DFT results

Compound  Symmetry  Case  Functional  Remark  Result  measured
lithium metaarsenite (LiAsO2)  P4mm  keeping the LiSbO2 lattice  HSE06@PBE  -  calculated minimum direct band gap 2.766 eV  -
cobalt molybdenum silicide (Co6MoSi6)  P6/mmm  -  r²SCAN+rVV10  -  density of states within about 0.4 eV of the Fermi energy 0.520 states/eV per atom  -
scandium indium gallium oxide (ScIn2GaO6)  R3  +2% uniaxial deformation along [1-100]  GW (G0W0@PBE)  -  calculated minimum direct band gap 3.949 eV  -
Ca3SiSe  Imma  (001) in-plane biaxial strain of -2%  DFT (PBEsol)  -  hole effective mass (harmonic mean over directions) 0.565 m₀; total energy per atom referenced to zero strain 3.283 meV per atom; average in-plane stress (tensile positive) -0.907 GPa  -
ordered Cd0.5Zn0.5S  R3m  -  WC  without LO-TO splitting  highest Γ-point phonon frequency 328 cm-1  -
hcp palladium  -  -  MEAM (force field)  -  mean atomic volume 14.7 A^3/atom  Pd (Fm-3m): volume 14.71 Å³/atom (diffraction)
hafnium niobium germanide (HfNbGe2)  R-3m  -  DFT (PBEsol)  -  density of states within about 0.2 eV of the Fermi energy 0.575 states/eV per atom; average electron speed at the Fermi level 3.952 10⁵ m/s  -
gallium aluminum nitride (Ga5AlN6)  R3  -1% uniaxial deformation along [0001]  r²SCAN+D3(BJ)  -  hole effective mass (harmonic mean over directions) 0.568 m₀  -
Ni8CN  P4/mmm  NSP calculation  DFT (PBE)  -  calculated VBM–CBM gap 0.00 eV  -
Ti3N2O3  Cm  (010) in-plane biaxial strain of +0.5%  DFT (PBE)  -  hole effective mass (harmonic mean over directions) 1.007 m₀; total energy per atom referenced to zero strain 0.414 meV per atom; average in-plane stress (tensile positive) 1.359 GPa  -
CdZn3S4  Amm2  -  SevenNet-0 (machine-learned potential)  -  E_f -0.71 eV atom⁻¹  -
tin rhenium sulfide (SnReS4)  P-6m2  -  DFT-LDA  -  density of states within about 0.2 eV of the Fermi energy 0.378 states/eV per atom  -
hafnium tin oxide (HfSnO4)  P2/c  -  MACE-MPA-0 (machine-learned potential)  -  mean atomic volume 12.4 A^3/atom  -
scandium gallium aluminum nitride (ScGa2Al3N6)  P3m1  -  DFT (PBE)  -  mass density 4.147 g/cm^3; nearest-neighbor distance averaged over all atoms 1.936 angstrom; length of lattice vector a 3.217 angstrom; lattice parameter c 15.61 angstrom; average distance from the Sc site to its 4 nearest neighbors 2.052 angstrom  -
MoSSe  P-6m2  (0001) in-plane biaxial strain of -2.25%, no out-of-plane cell relaxation  GFN1-xTB (tight binding)  doubtful: it relaxed to a cell whose proportions differ from the given one's by over 8%  hole effective mass (harmonic mean over directions) 1.522 m₀; total energy per atom referenced to zero strain 10.70 meV per atom; average in-plane stress (tensile positive) -4.188 GPa  -
L12-ordered Fe3Pt  -  -  MACE-MPA-0 (machine-learned potential)  -  K_0 168 GPa  -
beta-zirconium nitride iodide  -  (0001) in-plane biaxial strain of -0.5%  r²SCAN+rVV10  -  electron effective mass m* 0.84 m₀  -
ordered Cd0.5Hg0.5O  P4/mmm  -  TPSS  -  density of states within about 0.2 eV of the Fermi energy 0.167 states/eV per atom; average electron speed at the Fermi level 3.500 10⁵ m/s  -
H2MnFeO4  Pmc21  -0.5% uniaxial deformation along [010]  DFT (PBEsol)  -  mean atomic volume 8.0 A^3/atom  -
Ge4ScBi3Te10  Pm  (001) in-plane biaxial strain of +0.75%  DFT (PBEsol)  doubtful  total energy per atom referenced to zero strain 1.014 meV per atom  -
simple cubic antimony  -  under 1.5 GPa pressure  RPBE  -  density of states at the Fermi level 0.486 states/eV per atom; average electron speed at the Fermi level 15.96 10⁵ m/s  -
indium gallium aluminum oxide (InGaAl2O6)  R3  (0001) in-plane biaxial strain of -1.2%  PBE+D3(BJ)  -  total energy per atom referenced to zero strain 4.462 meV per atom; average in-plane stress (tensile positive) -6.043 GPa  -
La2CuHfS6  Fm-3m  -  DFT (PBE)  -  density of states within about 0.2 eV of the Fermi energy 0.297 states/eV per atom  -
In2BP2As  Imm2  -  PET-OMAD-S (machine-learned potential)  -  K_0 78 GPa  -